Q: What does HSE06@PBE give for cubic SrSeO₄ (strontium selenate) (space group F4̄3m, no. 216) (on the lattice of BaSeO4)?
A: The calculated smallest direct gap is 4.729 eV.

Q: What does SCAN give for a two-dimensional structure of In₂SeS (remark: doubtful)?
A: The electron affinity is 4.5 eV.

Q: What does MACE-MPA-0 (machine-learned potential) give for tetragonal Al₄PtCoRu₂ (space group P4/mmm, no. 123)?
A: The volume is 13 Å³ per atom.

Task: estimate the PBEsol result for wurtzite cadmium monosulfide.
Answer: bulk modulus 60 GPa
Experiment gives CdS (P63mc) a bulk modulus of 61.5 GPa.

Task: estimate the PW91 result for Ti6AlSiC4 (space group P-6m2).
Answer: calculated band gap 0.0 eV

Q: What does LAK give for orthorhombic Ti₆Nb₂Si₇Ge (space group Pmmm, no. 47) (remark: doubtful: it includes the strain energy of another functional's geometry)?
A: The formation energy is -0.4 eV per atom.

Task: estimate the PBE result for K2SrSnCl6 (space group P4/mmm).
Answer: hole mass (harmonic mean over directions) 0.220 m_e

Task: estimate the PET-OMat-S (machine-learned potential) result for orthorhombic Re₂YSiC (space group Cmcm, no. 63) (+1.5% uniaxial strain along [100]).
Answer: volume 16 Å³ per atom

Q: What does PBE give for a two-dimensional structure of GeSe (germanium(II) selenide) (+1.5% biaxial strain in its plane)?
A: The lowest optical phonon at the zone centre (negative if imaginary) is 67.75 cm⁻¹.

Q: What does r²SCAN+rVV10 give for monoclinic Ta₂LuLaO₈ (space group C2, no. 5) (-2.4% biaxial strain in the (100) plane)?
A: The calculated band gap is 4.4 eV.

Q: What does PBEsol give for rhombohedral ZnHgTe₂ (space group R3m, no. 160) (+1% biaxial strain in the (11-20) plane)?
A: The volume is 32 Å³ per atom.

Q: What does GFN1-xTB (tight binding) give for tetragonal Co₄IrSi₁₀ (space group I4/mmm, no. 139)?
A: The volume is 14 Å³ per atom.

Task: estimate the r²SCAN0 result for trigonal CdHgSe₂ (space group P3m1, no. 156).
Answer: calculated smallest direct gap 1.381 eV

Q: What does GW (G0W0@PBE) give for orthorhombic AgCuS (copper silver sulfide) (space group Cmcm, no. 63) (remark: doubtful: the step to a band edge, which was taken from another method's bands, may not hold here)?
A: The calculated smallest direct gap is 0.648 eV.
Experimentally, AgCuS (room-temperature orthorhombic (beta), Cmc21) has a band gap of 0.9 eV (optical diffuse reflectance).

Q: What does PBEsol give for cubic TiSiO₄ (titanium orthosilicate) (space group F4̄3m, no. 216)?
A: The lowest optical phonon at the zone centre (negative if imaginary) is 18.81 cm⁻¹, the mean electronic relative permittivity is 2.597, the long-wavelength refractive index (mean over directions) is 1.612 and the birefringence (extraordinary less ordinary index) is 0.000.

Task: estimate the r²SCAN result for a two-dimensional structure of CdI₂ (cadmium diiodide) (+3% biaxial strain in its plane) (remark: without LO-TO splitting).
Answer: highest zone-center phonon 135 cm⁻¹

Task: estimate the PBEsol result for cristobalite-type BPO4 (space group I-4).
Answer: volume 11 Å³ per atom
As measured, it has a volume of 10.38 Å³/atom (diffraction).

Q: What does PBEsol give for tetragonal In₂SnTe₄ (space group I4̄m2, no. 119)?
A: The volume is 31 Å³ per atom.

Task: estimate the PBEsol result for tetragonal Ga₃Ta (space group I4/mmm, no. 139).
Answer: lattice constant a 3.777 Å, lattice constant c 8.631 Å, density 10.52 g/cm³ and mean distance to the nearest neighbour 2.671 Å
In experiments on Ga3Ta (I4/mmm), a = 3.79, c = 8.94 Å (diffraction).

Task: estimate the LDA result for BaAl2ZrO6 (space group R32).
Answer: volume 11 Å³ per atom

Task: estimate the PET-OMAD-S (machine-learned potential) result for tetragonal Hf₂SrBaO₆ (space group P4/mmm, no. 123) (+1.5% biaxial strain in the (110) plane).
Answer: energy relative to the unstrained cell 6.155 meV/atom and mean in-plane stress, positive in tension 4.568 GPa

Q: What does r²SCAN give for tetragonal Cu₂Ni (space group I4/mmm, no. 139) (on the lattice of PtCu2) (remark: doubtful)?
A: The density of states within about 0.2 eV of the Fermi level is 0.599 states/eV per atom.

Q: What does PBEsol give for ferroelectric orthorhombic hafnium(IV) oxide?
A: The volume is 11 Å³ per atom.
Experiment gives HfO2 (P21/c) a volume of 11.53 Å³/atom (diffraction).

Q: What does SCAN give for tetragonal Al₄Cu₃Ni (space group P4/mmm, no. 123) (+1.5% biaxial strain in the (110) plane)?
A: The density of states within about 0.2 eV of the Fermi level is 0.239 states/eV per atom.

Task: estimate the LDA result for triclinic SnSiGeO₆ (space group P1, no. 1) (+2.4% biaxial strain in the (010) plane, other dimensions held).
Answer: hole mass (harmonic mean over directions) 3.653 m_e

Task: estimate the r²SCAN result for FeB-type titanium monosilicide (+2.4% biaxial strain in the (001) plane).
Answer: longest distance from Ti to its first shell of neighbours 2.771 Å and strain normal to the (001) plane -1.180 %

Q: What does PET-OMAD-S (machine-learned potential) give for tetragonal CuRe (space group P4/mmm, no. 123)?
A: The formation energy is 0.4 eV per atom.

Task: estimate the r²SCAN+rVV10 result for trigonal CdH₂O₂ (space group P3̄m1, no. 164) (+3% uniaxial strain along [11-20]).
Answer: volume 10 Å³ per atom
In experiments on unstrained CdH2O2 (Cm), the volume is 9.85 Å³/atom (diffraction).

Task: estimate the PBE result for MnFe2CoNi8 (space group Pmm2) (+1.2% uniaxial strain along [010]).
Answer: magnetic moment 1.3 μB per atom

Task: estimate the PBE result for tetragonal NbTaO₅ (space group I4mm, no. 107).
Answer: formation energy -2.7 eV per atom

Task: estimate the LDA result for tetragonal Co₂KSbAs (space group I4mm, no. 107) (-1.5% uniaxial strain along [001]).
Answer: volume 19 Å³ per atom

Q: What does GW (G0W0@PBE) give for monoclinic GaInN₂ (space group Cm, no. 8) (+5.4% shear strain between [100] and [010])?
A: The calculated band gap is 0.9 eV.
Experiment gives In0.5Ga0.5N (alloy, wurtzite, P63mc) a band gap of 1.75 eV (film, 295 K, optical absorption).